First-principles data

[SevenNet-0 (machine-learned potential)] monoclinic SbFeO2F2 (space group C2/c, no. 15), (100) plane strained biaxially by -1%: cell volume per atom = 13.6 A^3/atom; vs measured: unstrained SbFeO2F2 (C2/c): volume 13.15 Å³/atom (293 K, diffraction)
[PBEsol+D3] cubic ordered K0.5Rb0.5Au (space group Fm-3m, no. 225): cell volume per atom = 28.2 A^3/atom
[r²SCAN] MoSeTe, sheet (remark: doubtful): valence band maximum below the vacuum level = 5.74 eV
[GGA-PBEsol] tantalum diselenide (TaSe2), ultrathin sheet, +1.5% uniaxial strain along the shortest lattice vector, other dimensions fixed: work function Φ = 5.52 eV
[DFT-LDA] monoclinic ZrTi2SnTe8 (space group C2/m, no. 12): DOS within ~0.4 eV of E_F = 0.518 states/eV per atom
[GGA-PBE] Na2TaNbO6 (space group R3), -1.5% biaxial strain in the (0001) plane: cell volume per atom = 13.0 A^3/atom
[GGA-PBEsol] tetragonal Ni5Pd3 (space group I4/mmm, no. 139): magnetic moment = 0.58 Bohr magnetons per atom
[GGA-PBEsol] cubic ordered Ta0.5Nb0.5Cr2 (space group F-43m, no. 216), ε_biax = +2% in the (001) plane, all other strains zero (remark: doubtful): total energy per atom referenced to zero strain = 17.18 meV/atom
[GGA-PBEsol] ZrGeSi2O8 (space group C2), -4.5% biaxial strain in the (100) plane: total energy per atom referenced to zero strain = 6.312 meV/atom, direction-averaged in-plane stress σ_ip (positive for tension) = -1.152 GPa
[WC] Pb3HfZr2O9 (space group Cmmm): cell volume per atom = 14.2 A^3/atom
[r²SCAN] Ta3Al5 (space group Pmmm), +3% shear strain between [010] and [001]: average nearest-neighbor distance ⟨d_NN⟩ = 2.754 Å, shortest Al–X distance (X in the first shell) = 2.720 Å, distance from aluminum to the furthest atom in its first coordination sphere = 3.039 Å
[GGA-PBEsol] tetragonal Co2ZrSi2 (space group I4/mmm, no. 139): length of lattice vector a = 3.705 Å, lattice constant c = 9.582 Å, crystal density = 6.697 g/cc, average nearest-neighbor distance ⟨d_NN⟩ = 2.350 Å
[DFT-LDA] Co2Pt2PdNi (space group C2/m), at 1.5 GPa: magnetic moment = 0.89 Bohr magnetons per atom
[DFT-LDA] trigonal Pb2SnI6 (space group P3m1, no. 156), (0001) plane strained biaxially by +4.5%: conduction-band effective mass = 0.38 m₀
[rev-vdW-DF2] NbWMo2S8 (space group Pmm2), +1.6% uniaxial strain along [100]: length of lattice vector a = 3.263 Å, length of lattice vector b = 12.14 Å, lattice constant c = 5.543 Å, crystal density = 5.482 g/cc, average nearest-neighbor distance ⟨d_NN⟩ = 2.419 Å, shortest Nb–X distance (X in the first shell) = 2.450 Å
[GW (G0W0@PBE)] SnSSe (space group P63mc), +1.5% biaxial strain in the (0001) plane, other dimensions held: calculated min. direct gap = 1.513 eV
[PBEsol+D3(BJ)] zinc blende cadmium selenide, at p = 2 GPa: cell volume per atom = 26.2 A^3/atom; vs measured: CdSe (P63mc) at ambient pressure: volume 28.05 Å³/atom (diffraction)
[r²SCAN] monoclinic ordered W0.4Mo0.6 (space group C2/m, no. 12), uniaxial [100] strain of +0.75%: calculated bandgap = 0.00 eV
[HSE06@PBE] monoclinic ordered In0.5Ga0.5P0.5As0.5 (space group Cm, no. 8): calculated min. direct gap = 0.778 eV
[DFT-LDA] GeSb2S4, ultrathin sheet, lattice fixed to that of GeSb2Se4 (remark: doubtful): work function Φ = 5.44 eV
[optB88-vdW] trigonal TaWCrC (space group P-3m1, no. 164): DOS within ~0.2 eV of E_F = 0.833 states/eV per atom
[GGA-PBEsol] MgInAlO4 (space group R3m): length of lattice vector a = 3.285 Å, lattice constant c = 25.17 Å, crystal density = 4.873 g/cc, average nearest-neighbor distance ⟨d_NN⟩ = 1.944 Å, shortest Al–X distance (X in the first shell) = 1.858 Å, distance from aluminum to the furthest atom in its first coordination sphere = 1.897 Å
[SevenNet-0 (machine-learned potential)] InGa5P6 (space group R3): stiffness matrix element C44 = 27.61 GPa, ν_H = 0.316, Vickers hardness predicted by an empirical model = 4.596 GPa, longitudinal wave speed c_L in a polycrystal = 5.224 km s⁻¹, transverse acoustic velocity v_T in polycrystalline form = 2.711 km s⁻¹, Debye temperature from elastic constants = 323.9 K
[DFT-LDA] trigonal NiZnSn2 (space group P-3m1, no. 164), at p = 5 GPa: minimum optical phonon frequency ω_min at the Γ point (imaginary modes negative) = 136.5 1/cm
[mBJ] tetragonal Sc2CH2 (space group I-4m2, no. 119): calculated bandgap = 1.40 eV
[PBE+D3] hexagonal Sn3Sb4 (space group P63/m, no. 176), at p = 4.5 GPa: calculated bandgap = 0.00 eV
[GGA-PBEsol] tetragonal ordered InP0.5As0.5 (space group P-4m2, no. 115), uniaxial [001] strain of +2%: total energy per atom referenced to zero strain = 1.613 meV/atom, uniaxial normal stress (compression negative) = 1.044 GPa
[LAK] rhombohedral LaYAl2O6 (space group R32, no. 155), (0001) plane strained biaxially by -1.5%: conduction-band effective mass = 1.07 m₀
[DFT-LDA] tetragonal CaMgNH (space group I41md, no. 109): E_form = -0.78 eV atom⁻¹
[GLLB-SC] Sc2GaAlO6 (space group P-6m2), at 12 GPa: direction-averaged hole mass m_h (harmonic mean) = 1.453 m₀
[PET-OMat-S (machine-learned potential)] orthorhombic ordered W0.5Mo0.5As0.5P0.5 (space group Pmm2, no. 25), uniaxial [010] strain of +4.5%: cell volume per atom = 15.6 A^3/atom
[WC] tetragonal BaHfFe2Si2 (space group P4mm, no. 99), (100) plane strained biaxially by +1.6%: DOS within ~0.2 eV of E_F = 0.787 states/eV per atom